Sr₃ZnTiN₄ (P4/nmm, tetragonal) / r²SCAN / volume: 17.0 Å³ per atom
AgAuF₄ (C2/m, monoclinic) / r²SCAN / volume: 16.2 Å³ per atom [observed: AgAuF4 (I4/mcm): volume 15.12 Å³/atom (diffraction)]
(H₃O)MgF₃·6H₂O (Pc, monoclinic) / r2SCAN+D3 / volume: 8.6 Å³ per atom
KOs2O6 (P63/mmc) / PBE / volume: 14.5 Å³ per atom [observed: KOs2O6 (Fd-3m): volume 14.25 Å³/atom (diffraction)]
CsRbNaSb (P3̄m1, trigonal) / HSEsol / volume: 42.0 Å³ per atom
Tm₂CO (C2/c, monoclinic) / r²SCAN / volume: 14.3 Å³ per atom
K₂Ag₄Se₃ (C2/m, monoclinic) / PBE / volume: 25.9 Å³ per atom [observed: volume 24.69 Å³/atom (diffraction)]
Sr2BC2N2(CN) (Cm) / HSE06 / volume: 17.0 Å³ per atom
Ni₅F₁₂ (P2/m, monoclinic) / r2SCAN+U / volume: 11.4 Å³ per atom
YbTe (Fm-3m) / PBE / volume: 31.3 Å³ per atom [observed: volume 32.25 Å³/atom (diffraction)]
Co₅Pd (P4/mmm, tetragonal) / r²SCAN / volume: 11.7 Å³ per atom
KLiGeF₆ (P6₃mc, hexagonal) / HSEsol / volume: 13.7 Å³ per atom
SrSi₂ (P6/mmm, hexagonal) / r²SCAN / volume: 22.8 Å³ per atom [observed: SrSi2 (P4132): volume 23.26 Å³/atom (diffraction)]
Cs2FeF5 (P4/mmm) / r2SCAN+U / volume: 21.9 Å³ per atom
Pb4MgTiNb2O12 (Pmm2) / r²SCAN / volume: 13.2 Å³ per atom
Nb₇Si₂O₁₁ (P3̄m1, trigonal) / PBEsol / volume: 11.1 Å³ per atom
EuMg₃SiN₄ (I4₁/a, tetragonal) / r²SCAN / volume: 12.4 Å³ per atom [observed: volume 12.47 Å³/atom (293 K, diffraction)]
chalcopyrite BeGeAs₂ / r2SCAN+rVV10 / volume: 19.6 Å³ per atom
Ba3Zr2O7 (I4/mmm) / HSE06 / volume: 15.9 Å³ per atom
ZrCo₂Be (Fm3̄m, cubic) / PBE / volume: 12.6 Å³ per atom
MgZnS₂ (Pna2₁, orthorhombic) / PBE / volume: 21.6 Å³ per atom
Rb₂BaCrI₆ (P1̄, triclinic) / r2SCAN+rVV10 / volume: 41.5 Å³ per atom
Ti₂Sb (I4/mmm, tetragonal) / PBE / volume: 19.0 Å³ per atom
Cs₂SiI₆ (Fm3̄m, cubic) / r2SCAN+rVV10 / volume: 40.7 Å³ per atom
Y₆CoBi₂ (P6̄2m, hexagonal) / r²SCAN / volume: 28.1 Å³ per atom
KBiS2 (R-3m) / r2SCAN+rVV10 / volume: 26.8 Å³ per atom [observed: volume 27.18 Å³/atom (293 K, diffraction)]
MnVO₄ (P4̄2₁m, tetragonal) / r²SCAN / volume: 9.5 Å³ per atom
Ba₃CoO₄ (C2/c, monoclinic) / r2SCAN+U / volume: 18.6 Å³ per atom
Ag₃Au₂In₅Se₁₀ (P1, triclinic) / r2SCAN+rVV10 / volume: 27.1 Å³ per atom
NiCrOF₅ (P1, triclinic) / r2SCAN+U / volume: 11.5 Å³ per atom
Ni7O8 (Cmmm) / r2SCAN+U / volume: 9.5 Å³ per atom
K2HfCl6 (P21/c) / r²SCAN / volume: 29.3 Å³ per atom